Simulation summary

| crystal | space group | system | observed | method | remark | result |
|---|---|---|---|---|---|---|
| In2AlGaAs2Sb2 | Pm | - | - | SG4 | - | bulk modulus K 54 GPa |
| beta-gallium monosulfide | - | under uniaxial strain of +1.5% in the [0001] direction | unstrained GaS (P63/mmc): thermal conductivity 10 W/(m K) (single crystal, in the basal plane, 295 K, steady-state heat flow) | rev-vdW-DF2 | - | lowest optical phonon frequency at Γ (imaginary shown as negative) 30.00 1/cm; Tr(κL)/3 at room temperature 21.28 W/mK; κL (⊥ c, 300 K) 31.23 W/mK; κL along the c axis at room temperature 1.389 W/mK; lattice thermal conductivity (κxx + κyy + κzz)/3 at room temperature with one isotope per element 22.75 W/mK |
| akimotoite (MgSiO3) | R-3 | +6.75% shear strain between [11-20] and [0001] | - | rigid-ion Morse (force field) | - | lowest optical phonon frequency at Γ (imaginary shown as negative) 181.6 1/cm |
| tetragonal zircon bismuth orthovanadate | - | +2.25% (001) biaxial strain, out-of-plane dimension fixed | - | DFT (r2SCAN) | - | E_strain 10.30 meV/atom; mean biaxial stress (tension positive) 4.739 GPa |
| tetragonal lithium aluminum diselenide (LiAlSe2) | P-4m2 | - | LiAlSe2 (Pna21): band gap 3.6 eV (powder, optical band gap) | DFT (r2SCAN) | - | calculated lowest direct band-gap energy E_dir 2.920 eV |
| orthorhombic TiSiC2 | Pmc21 | - | - | hybrid DFT (HSE06) | doubtful: it includes the strain energy of another functional's geometry | formation enthalpy -0.2 eV atom⁻¹ |
| TaMoRuPt | Pmmm | - | - | HSE12 | - | calculated band gap Eg 0.0 eV |
| Cu2CdSnTe4 | I-42m | +1.5% uniaxial strain along [100] | - | hybrid DFT (HSE06) | - | calculated band gap Eg 0.7 eV |
| orthorhombic Ba2Ag3P | Pmm2 | - | - | DFT (PBEsol) | - | lowest optical phonon frequency at Γ (imaginary shown as negative) 56.40 1/cm; electron-phonon coupling strength λ 0.290; conduction-electron mean free path at room temperature 7.901 nm |
| CsBiSTe | R3m | - | - | DFT (PBEsol) | - | total (electronic + ionic) dielectric constant 32 |
| YLu2Cd3 | P-3m1 | - | - | PET-OMat-S (machine-learned potential) | - | bulk modulus K 58 GPa |
| tetragonal Rb2KTeH | P4/mmm | under uniaxial strain of +3% in the [100] direction | - | r2SCAN+D3(BJ)-ATM | - | E_strain 3.065 meV/atom; uniaxial stress (tension positive) 0.969 GPa |
| trigonal GaAl2N3 | P3m1 | at a pressure of 1.5 GPa | - | DFT (PBEsol) | - | V/N 11 A^3/atom |
| rhombohedral CaAl2SnO6 | R3 | - | - | RPA@r2SCAN | - | formation enthalpy -2.9 eV atom⁻¹ |
| MgCu4Sn | F-43m | -2% biaxial strain in the (001) plane | - | DFT (PBEsol) | - | lowest optical phonon frequency at Γ (imaginary shown as negative) 73.64 1/cm |
| tetragonal KNaMg2As2 | P4mm | - | - | DFT (PBEsol) | - | CBM effective mass 0.12 mₑ |
| trigonal Pb2SnS2Te | P3m1 | - | - | r2SCAN+SOC | - | V/N 28 A^3/atom |
| hexagonal InSnSb | P63mc | - | - | DFT (PBEsol) | - | single-crystal elastic constant C44 29.78 GPa; Hill-averaged Poisson ratio 0.294; polycrystalline longitudinal sound velocity 3.117 km s⁻¹; transverse elastic wave velocity in the polycrystal 1.684 km s⁻¹; θD from the mean sound velocity 182.4 K |
| triclinic MgBi4O8 | P-1 | +2% (001) biaxial strain, out-of-plane dimension fixed | - | DFT (r2SCAN) | - | E_strain 7.993 meV/atom; mean biaxial stress (tension positive) 4.018 GPa |
| YCuS2 | P3m1 | - | - | PET-OMAD-S (machine-learned potential) | - | lowest optical phonon frequency at Γ (imaginary shown as negative) 100.6 1/cm |
| Ta4Au | I4/m | - | - | PET-OMAD-S (machine-learned potential) | without LO-TO splitting | maximum zone-center phonon frequency (no LO-TO splitting) 166 1/cm |
| Au5AgGa | P4/mmm | - | - | DFT (PBEsol) | - | resistivity ρ at 300 K 7 μΩ·cm |
| tetragonal Ge13C | I-4m2 | +1% isotropic strain within the (001) plane | - | DFT (PBEsol) | - | V/N 21 A^3/atom |
| trigonal LaAu2ZnAl2 | P-3m1 | - | - | hybrid DFT (HSE06) | - | formation enthalpy -0.6 eV atom⁻¹ |
| monoclinic sulfuric anhydride (SO3) | P21/c | +0.75% isotropic strain within the (001) plane | - | HSE06+D3(BJ) | - | calculated band gap Eg 7.7 eV |
| IrPt7 | Fm-3m | - | - | hybrid DFT (HSE06) | - | calculated band gap Eg 0.0 eV |
| tetragonal CaLiAs | I4/mmm | - | - | OFR2 | - | near-Fermi-level density of states (DOS, window half-width ≈ 0.2 eV) 0.155 states/eV per atom |
| rhombohedral Ti2Ru3Ni | R-3m | - | - | DFT (r2SCAN) | - | V/N 14 A^3/atom |
| Zn3SiGe2P6 | C2 | - | - | hybrid DFT (HSE06) | - | formation enthalpy -0.3 eV atom⁻¹ |
| cubic Co3Si | Pm-3m | - | - | DFT (LDA) | - | lowest optical phonon frequency at Γ (imaginary shown as negative) 201.0 1/cm |
| rhombohedral Hg5S4Te | R3m | - | - | DFT (r2SCAN) | - | formation enthalpy -0.2 eV atom⁻¹ |
| Si5C | Imm2 | at 1.5 GPa | - | DFT (PBEsol) | doubtful | resistivity ρ at 300 K 65 μΩ·cm |